DFT results

Measurements on LuS (Fm-3m) find a formation enthalpy of -416.6 kJ/mol, or -2.159 eV/atom (powder, 298 K, Knudsen effusion mass spectrometry with Gibbs-Duhem integration). We ran PBE+D3 on lutetium monosulfide (LuS) (F-43m) and found that its enthalpy of formation is -1.60 eV atom⁻¹.

In experiments on Mg3Bi2 (P-3m1), the formation enthalpy is -126.8 kJ/mol. When alpha-trimagnesium dibismuthide is calculated with PET-OMAD-S (machine-learned potential), the enthalpy of formation is -0.24 eV atom⁻¹.

When AuInSb2 (P3m1) is calculated with GGA-PBE, the enthalpy of formation is 0.17 eV atom⁻¹.

We ran r²SCAN on NbFeSb (F-43m) and found that its minimum optical phonon frequency ω_min at the Γ point (imaginary modes negative) is 209.0 cm⁻¹.

We ran GGA-PBEsol on SnIn (P63/mmc) ((11-20) in-plane biaxial strain of +0.5%) and found that its cell volume per atom is 28.2 Å^3/atom.

When a nanosheet of tungsten(IV) selenide (WSe2) is calculated with HSE06@PBE, the calculated band-gap energy is 2.04 eV.

We ran GGA-PBE on ordered In0.5Ga0.5AlO3 (R3) (+3% uniaxial deformation along [1-100]) and found that its strain energy Es is 7.124 meV/atom and its uniaxial normal stress (compression negative) is 7.376 GPa.

When IrSrPb2O6 (Fm-3m) is calculated with r2SCAN+rVV10, the density of states within about 0.2 eV of the Fermi energy is 0.591 states/eV per atom.

In experiments on unstrained GaN (cubic, F-43m), the band gap is 3.3 eV. We ran GGA-PBEsol on zinc-blende GaN (F-43m) (+2% biaxial strain in the (001) plane) and found that its calculated minimum direct band gap is 1.468 eV.

We ran BLYP on cobalt monoaluminide (CoAl) (R-3m) (spin polarization neglected) and found that its cell volume per atom is 12.7 Å^3/atom.

When CdCaF4 (P4/mmm) ((100) in-plane biaxial strain of -1.6%) is calculated with MS2, the calculated minimum direct band gap is 4.573 eV.

When SnNiAg2 (Pm) is calculated with MACE-MPA-0 (machine-learned potential), the cell volume per atom is 17.5 Å^3/atom.

When ordered AlSb0.25P0.75 (P-43m) (+1% uniaxial deformation along [001]) is calculated with GW (G₀W₀@PBE), the calculated minimum direct band gap is 1.146 eV.

When Al2InAs3 (P3m1) is calculated with PBE0, the calculated minimum direct band gap is 2.313 eV.

When Ni2PtMn (Pmmm) is calculated with GGA-PBEsol (remark: not the ground state; doubtful), the average nearest-neighbor distance ⟨dNN⟩ is 2.517 angstrom, the unit-cell edge length b is 3.506 angstrom and the c-axis lattice parameter is 5.216 angstrom.

When a nanosheet of ordered CrI0.5Br2.5 (biaxially strained in plane by +1%) is calculated with GGA-PBEsol, the net spin moment is 0.75 μB per atom.

As measured, H2 (solid, P63/mmc) has an optical gap of 10.9 eV (electronic excitation threshold at zero pressure). We ran GW (G₀W₀@PBE) on H (Cmmm) and found that its calculated minimum direct band gap is 15.16 eV.

We ran GGA-PBEsol on SnCSi6 (P-42m) (-0.5% biaxial strain in the (001) plane) and found that its calculated band-gap energy is 0.00 eV.

When ScAgCaN2 (R3m) is calculated with PET-MAD-S 1.6 (machine-learned potential), the minimum optical phonon frequency ω_min at the Γ point (imaginary modes negative) is 95.13 cm⁻¹.

When MgCu3O4 (P3m1) is calculated with BLYP, the DOS at EF is 1.067 states/eV per atom.

We ran LDA on ZnGeSe2 (R-3m) and found that its minimum optical phonon frequency ω_min at the Γ point (imaginary modes negative) is 32.18 cm⁻¹.

We ran PET-MAD-S 1.6 (machine-learned potential) on InAlN2 (P3m1) (+3% uniaxial strain along [0001]) and found that its cell volume per atom is 13.1 Å^3/atom.

When ScTlS2 (P63/mmc) is measured, the band gap is 1.51 eV (optical). When ScTlS2 (P63/mmc) is calculated with HSE06, the calculated band-gap energy is 1.34 eV.

When SnHfSr2O6 (C2/m) is calculated with r²SCAN (remark: doubtful), the direction-averaged hole mass mh (harmonic mean) is 1.969 mₑ.